Calculated properties

With PBE, we obtain for orthorhombic Ag$_3$Sn a lattice constant a of 4.889 Å, a lattice constant b of 6.090 Å, a lattice constant c of 5.219 Å, a density of 9.454 g/cm³, a mean distance to the nearest neighbour of 2.980 Å and a shortest distance from Ag to its first shell of neighbours of 2.973 Å. Experiment gives Ag3Sn (Pmmn) a = 4.78, b = 5.968, c = 5.184 Å (diffraction, on the paper's own axes) and a density of 9.83 g/cm³ (aged filings).

Calculations on monoclinic Al$_2$Cu [C2/m] with r²SCAN yield a lattice constant a of 13.84 Å, a lattice constant b of 2.770 Å, a lattice constant c of 4.640 Å, a density of 4.602 g/cm³, a mean distance to the nearest neighbour of 2.611 Å and a β of the conventional cell of 107.5 °. As measured, Al2Cu (θ, I4/mcm) has a density of 4.36 g/cm³.

Calculations on rhombohedral ordered CdS$_{0.6}$Se$_{0.4}$ [R3m] with PBE yield a lattice constant a of 4.269 Å, a lattice constant c of 52.35 Å, a density of 4.921 g/cm³ and a mean distance to the nearest neighbour of 2.590 Å.

Calculations on rhombohedral Li$_8$MnO$_6$ [R$\bar{3}$] with PBE+U yield a lattice constant a of 5.372 Å and a lattice constant c of 14.87 Å.

Calculations on trigonal CuTlAsCl [P3m1] (at 2 GPa) with rev-vdW-DF2 yield a lattice constant a of 4.010 Å, a lattice constant c of 7.244 Å, a density of 6.228 g/cm³, a mean distance to the nearest neighbour of 2.503 Å and a mean distance from the Cu site to its 3 nearest neighbours of 2.319 Å.

Calculations on orthorhombic WTe$_2$ (+1% uniaxial strain along [010]) with PBE+D3(BJ) yield a lattice constant a of 3.478 Å, a lattice constant b of 6.326 Å, a lattice constant c of 13.54 Å, a density of 9.791 g/cm³, a mean distance to the nearest neighbour of 2.746 Å and a shortest distance from W to its first shell of neighbours of 2.710 Å. When WTe2 (Td orthorhombic, Pmn21) is measured, a = 6.282, c = 14.07 Å (300 K, powder XRD, on the paper's own axes). When unstrained WTe2 (orthorhombic, Pmn21) is measured, the density is 9.43 g/cm³ (298 K).

With PBEsol, we obtain for rhombohedral TiSn$_3$S$_8$ [R$\bar{3}$m] (+1.5% biaxial strain in the (0001) plane) a lattice constant a of 7.434 Å, a lattice constant c of 17.09 Å, a density of 4.022 g/cm³, a mean distance to the nearest neighbour of 2.501 Å, a shortest distance from Sn to its first shell of neighbours of 2.575 Å and a longest distance from Sn to its first shell of neighbours of 2.585 Å.

Calculations on Na2LiS3 [Amm2] with PBE yield a lattice constant a of 5.245 Å, a lattice constant b of 12.94 Å, a lattice constant c of 7.468 Å, a density of 1.954 g/cm³, a mean distance to the nearest neighbour of 2.472 Å and a shortest distance from S to its first shell of neighbours of 2.115 Å.

Calculations on thortveitite-type Zn$_2$V$_2$O$_7$ (at 3 GPa) with PBE yield a lattice constant a of 6.561 Å, a lattice constant b of 8.510 Å, a lattice constant c of 5.007 Å, a density of 4.235 g/cm³, a mean distance to the nearest neighbour of 1.774 Å and a shortest distance from O to its first shell of neighbours of 1.706 Å.

With PBEsol, we obtain for magnetite (Fe$_3$O$_4$) [Fd$\bar{3}$m] a lattice constant a of 8.274 Å, a density of 5.430 g/cm³ and a mean distance to the nearest neighbour of 1.907 Å. Measurements on it find a = 8.39 Å (magnetite) and a density of 5180 kg/m³ (cubic, 293 K).

Calculations on rhombohedral Si$_5$C$_3$ [R3m] with PBE+D3(BJ) yield a lattice constant a of 2.718 Å, a lattice constant c of 42.38 Å, a density of 3.243 g/cm³, a mean distance to the nearest neighbour of 1.880 Å, a shortest distance from Si to its first shell of neighbours of 1.763 Å and a longest distance from Si to its first shell of neighbours of 2.794 Å.

Calculations on monoclinic ZnCd$_2$Hg$_3$S$_3$Te$_3$ [Cm] (+0.5% biaxial strain in the (001) plane) with r²SCAN yield a lattice constant a of 7.607 Å, a lattice constant b of 13.20 Å, a lattice constant c of 7.489 Å, a density of 6.435 g/cm³, a mean distance to the nearest neighbour of 2.545 Å and a shortest distance from Te to its first shell of neighbours of 2.620 Å.

With PBE+D3(BJ), we obtain for CdI2-type HfSe$_2$ a lattice constant a of 3.713 Å, a lattice constant c of 6.081 Å, a density of 7.696 g/cm³ and a mean distance to the nearest neighbour of 2.666 Å. Experimentally, it has a = 3.747 Å and a density of 7.46 g/cm³.

Calculations on hexagonal ordered In$_{0.5}$Ga$_{0.5}$S [P$\bar{6}$m2] with PBE+D3(BJ) yield a lattice constant a of 3.733 Å, a lattice constant c of 15.83 Å, a density of 4.324 g/cm³, a mean distance to the nearest neighbour of 2.445 Å, a shortest distance from Ga to its first shell of neighbours of 2.391 Å and a longest distance from Ga to its first shell of neighbours of 2.459 Å.

With PBE+U, we obtain for monoclinic Na$_4$Co$_3$O$_6$ [Cm] a lattice constant a of 11.37 Å, a lattice constant b of 8.430 Å, a lattice constant c of 8.339 Å and a β of the conventional cell of 109.4 °.

With r²SCAN, we obtain for SnSi2CGe2 [P3m1] (-1% biaxial strain in the (0001) plane) a lattice constant a of 3.762 Å, a lattice constant c of 9.369 Å, a density of 4.802 g/cm³, a mean distance to the nearest neighbour of 2.181 Å, a shortest distance from Ge to its first shell of neighbours of 2.336 Å and a longest distance from Ge to its first shell of neighbours of 2.642 Å.